Calculated properties

formula	symmetry	experiment	theory	mean atomic volume [Å3/atom]
Li2Al2Te3Se	C2	-	HSE06+D3	26
tetragonal lanthanum palladium selenide LaPdSe	P4/nmm	-	DFT-r2SCAN	25
Na3Li3Cr2F12 garnet	-	volume 11.71 Å³/atom (diffraction)	r²SCAN+U	11
hexagonal scandium oxyiodide (ScOI)	P6cc	-	DFT-HSE06	30